Calculated properties

According to r2SCAN, trigonal K₂PtC₂ [P3̄m1, No. 164] has a density of 4.161 g/cm^3, an average nearest-neighbour interatomic distance of 2.103 angstrom, a lattice constant a of 5.134 angstrom, a c-axis length of 5.197 angstrom and a K-site bond length averaged over the 9 nearest neighbours of 3.256 angstrom. In experiments on it, a = 5.123 Å (298 K, neutron powder diffraction).
At the PBEsol level, cubic GeSe (+1.5% (001) biaxial strain) shows a density of 5.698 g/cm^3, an average nearest-neighbour interatomic distance of 2.776 angstrom, a shortest Se–X distance (X in the first shell) of 2.776 angstrom, a longest Se–X distance (X = first-shell neighbor) of 2.821 angstrom and a lattice strain Δd/d_0 of the (001) planes of -0.098 %. Measurements on unstrained GeSe (orthorhombic, Pnma) find a density of 5.6 g/cm³ (298 K).
According to PBEsol, YTaO4 [Cmmm] has a density of 7.033 g/cm^3, an average nearest-neighbour interatomic distance of 2.022 angstrom, a lattice constant a of 6.906 angstrom, a b-axis length of 7.109 angstrom, a c-axis length of 3.211 angstrom and an Y-site bond length averaged over the 6 nearest neighbours of 2.230 angstrom. In the lab, YTaO4 (phase not stated) shows a density of 7.5 g/cm³ (Nb-activated phosphor).
At the r2SCAN level, CrB-type HfPt shows a density of 16.73 g/cm^3, an average nearest-neighbour interatomic distance of 2.730 angstrom, a lattice constant a of 3.374 angstrom, a b-axis length of 10.31 angstrom, a c-axis length of 4.265 angstrom and a Pt-site bond length averaged over the 11 nearest neighbours of 2.926 angstrom.
According to PBE, hexagonal Ca₃Ag₃P₂Bi [P6̄, No. 174] has a density of 5.887 g/cm^3, an average nearest-neighbour interatomic distance of 2.838 angstrom, a lattice constant a of 7.317 angstrom, a c-axis length of 4.349 angstrom and a Bi-site bond length averaged over the 9 nearest neighbours of 3.108 angstrom.
At the PBEsol level, orthorhombic In₄PAs₂Sb [Pmm2, No. 25] shows a density of 5.448 g/cm^3, an average nearest-neighbour interatomic distance of 2.640 angstrom, a lattice constant a of 4.349 angstrom, a b-axis length of 4.349 angstrom, a c-axis length of 12.28 angstrom and an In-site bond length averaged over the 4 nearest neighbours of 2.663 angstrom.
According to PBE, tetragonal Mg₂Ni [I4/mcm, No. 140] has a density of 3.442 g/cm^3, an average nearest-neighbour interatomic distance of 2.655 angstrom, a lattice constant a of 6.229 angstrom, a c-axis length of 5.336 angstrom and a smallest separation between any nickel atom and another atom of 2.655 angstrom. Measurements on Mg2Ni (Mg2Ni type, P6222) find a density of 3.46 g/cm³.
At the PBE level, orthorhombic MgZnBr₄ [Cmmm, No. 65] shows a density of 4.103 g/cm^3, an average nearest-neighbour interatomic distance of 2.599 angstrom, a lattice constant a of 9.240 angstrom, a b-axis length of 9.364 angstrom, a c-axis length of 3.829 angstrom and a Br-site bond length averaged over the 3 nearest neighbours of 2.697 angstrom.
According to PBE, rhombohedral CSiO₄ [R3̄m, No. 166] has a density of 2.120 g/cm^3, an average nearest-neighbour interatomic distance of 1.432 angstrom, a lattice constant a of 4.864 angstrom, a c-axis length of 23.87 angstrom and a C-site bond length averaged over the 4 nearest neighbours of 1.374 angstrom.
According to PBE, tetragonal PdS [P4₂/mmc, No. 131] has a density of 5.970 g/cm^3, an average nearest-neighbour interatomic distance of 2.344 angstrom, a lattice constant a of 3.540 angstrom, a c-axis length of 6.148 angstrom and a Pd-site bond length averaged over the 4 nearest neighbours of 2.344 angstrom. Experiment gives PdS (B34, P42/m) a density of 6.6 g/cm³.
According to PBEsol, Co2GeSi [P21] has a density of 8.084 g/cm^3, an average nearest-neighbour interatomic distance of 2.320 angstrom, a lattice constant a of 4.474 angstrom, a b-axis length of 4.476 angstrom, a c-axis length of 4.485 angstrom and a conventional-cell β of 90.55 °.
According to PBEsol, rock-salt CoO (remark: not the ground state) has a density of 6.924 g/cm^3, an average nearest-neighbour interatomic distance of 2.079 angstrom, a lattice constant a of 4.158 angstrom and a Co-site bond length averaged over the 6 nearest neighbours of 2.079 angstrom. When it is measured, the density is 6.44 g/cm³ (rock salt, 303 K, X-ray density) and a = 4.267 Å (NaCl type, defective or distorted structure).